cubic SnTe / r2SCAN meta-GGA / average volume per atom 32.2 Å3/atom; vs observed: volume = 31.55 Å³/atom (diffraction)
orthorhombic tridymite (SiO₂) in C222₁, No. 20, (001) plane strained biaxially by +2.4% / non-SCC DFTB (tight binding) / average volume per atom 14.6 Å3/atom; vs observed: unstrained SiO2 (C2221): volume = 15.08 Å³/atom (diffraction)
GeBi2S2Te2 in I-4m2 / DFT (PBE) / average volume per atom 29.0 Å3/atom
platinum nickel silicide (PtNiSi) in F-43m, No. 216, pressure: 20 GPa / AM05 / average volume per atom 13.1 Å3/atom
hcp Mg in P6₃/mmc, No. 194, +0.75% uniaxial strain parallel to [11-20] / EAM (force field) / average volume per atom 22.9 Å3/atom; vs observed: unstrained Mg (P63/mmc): volume = 23.79 Å³/atom (diffraction)
NaSr₂LaTi₄O₁₂ in P-42m, No. 111, (001) plane strained biaxially by -0.8% / DFT (PBE) / average volume per atom 11.9 Å3/atom
lead tin oxide (PbSnO₃) in I4/m, No. 87 / MACE-MPA-0 (machine-learned potential) / average volume per atom 17.8 Å3/atom; vs observed: PbSnO3 (Fd-3m): volume = 15.39 Å³/atom (diffraction)
yttrium indium aluminum nitride (Y₃In₂Al₃N₈) in Cm, No. 8, (001) plane strained biaxially by -0.8% / SevenNet-0 (machine-learned potential) / average volume per atom 12.5 Å3/atom
GaTiO3 in R-3 / PET-OMat-S (machine-learned potential) / average volume per atom 10.5 Å3/atom
Ti3Sn in Pm-3m / DFT-LDA / average volume per atom 16.9 Å3/atom
tungsten phosphide (WP) in P-6m2, No. 187 / PW91 / average volume per atom 14.7 Å3/atom; vs observed: WP (Pnma): volume = 14.39 Å³/atom (diffraction)
scandium indium nitride (Sc₃InN₄) in C2/m, No. 12, (001) plane strained biaxially by -1.5% / PET-OMAD-S+D3(BJ) (machine-learned potential) / average volume per atom 11.0 Å3/atom
RuNiGeSi in Pmn2₁, No. 31 / r2SCAN meta-GGA / average volume per atom 13.4 Å3/atom
wurtzite InN in P63mc / DFT (PBEsol) / average volume per atom 15.4 Å3/atom; vs observed: volume = 15.39 Å³/atom (diffraction)
tantalum titanium silicide (TaTi₃Si₄) in Pmmm, No. 47, -1% uniaxial strain parallel to [001] / DFT (PBEsol) / average volume per atom 14.5 Å3/atom
Sr2NbSnO6 in P4/mmm / DFT (PBEsol) / average volume per atom 13.3 Å3/atom
Heusler Co₂FeGe / CHGNet 0.3.0 (machine-learned potential) / average volume per atom 11.7 Å3/atom
indium gallium phosphide (InGa₂P₃) in Cm, No. 8 / PET-MAD-S 1.6 (machine-learned potential) / average volume per atom 22.0 Å3/atom
manganese cobalt niobium oxide (MnCo₂Nb₂O₈) in C2/c, No. 15 / PBE+U / average volume per atom 11.9 Å3/atom
magnesium zinc oxide (Mg₃ZnO₄) in Pmmm, No. 47 / DFT (PBE) / average volume per atom 9.7 Å3/atom
t-HfO₂ / optB88-vdW / average volume per atom 11.1 Å3/atom; vs observed: HfO2 (P21/c): volume = 11.53 Å³/atom (diffraction)
copper bismuth telluride (CuBiTe₂) in R3m, No. 160, pressure: 2 GPa / DFT (PBE) / average volume per atom 31.8 Å3/atom
silver lanthanum niobium oxide (AgLaNb₂O₇) in I-4m2, No. 119 / PET-MAD-S 1.6 (machine-learned potential) / average volume per atom 14.6 Å3/atom; vs observed: AgLaNb2O7 (I41/acd): volume = 14.63 Å³/atom (diffraction)
cubic KNbO₃ / PET-MAD-S 1.6 (machine-learned potential) / average volume per atom 12.8 Å3/atom; vs observed: KNbO3 (P4mm): volume = 12.98 Å³/atom (diffraction)